Formula, Space group, System, observed, Theory, Remark, Result
Zn4OTe3, P-43m, -1.5% biaxial strain in the (001) plane, -, DFT (r2SCAN), without LO-TO splitting, ω_max(Γ) 344 cm^-1
AlGa2PSb2, #156, uniaxial [1-100] strain of -0.75%, -, DFT (r2SCAN), -, average volume per atom 26.0 A^3/atom
Zn2PN3, Cmc21, +2% uniaxial strain along [100], -, hybrid DFT (HSE06), -, theoretical smallest direct gap 4.931 eV
Al2GaInO6, #148, uniaxial [0001] strain of +0.5%, -, HISS, -, theoretical smallest direct gap 6.285 eV
Zn2SiO4 phase III, -, -, Zn2SiO4 (R-3): volume 12.46 Å³/atom (diffraction), DFT (PBEsol), -, average volume per atom 12.4 A^3/atom
TiRu5Si4, #123, -, -, HISS, -, theoretical E_gap 0.00 eV
2H-WSe2, -, -3% axial strain along [0001] at fixed cross-section, "unstrained WSe2 (2H, P63/mmc): band gap 1.2 eV (bulk, indirect)", r2SCAN+rVV10, -, theoretical E_gap 0.97 eV
B4AsP3, #8, -, -, hybrid DFT (HSE06), doubtful: it includes the strain energy of another functional's geometry, ΔH_mix relative to BP (P63mc) and BAs (P63mc) 13.34 meV per atom
BeZnSi2P4, I-4, -, -, PET-MAD-S 1.6 (machine-learned potential), without LO-TO splitting, ω_max(Γ) 557 cm^-1
AlNb2TiC2, #194, -, -, DFT-LDA, doubtful: it includes the strain energy of another functional's geometry, E_f -0.72 eV atom⁻¹
Bi2TlO4F, C2/m, -, -, PBE0, -, theoretical smallest direct gap 3.417 eV
BiSb3, #166, -, -, SOGGA, -, average volume per atom 30.6 A^3/atom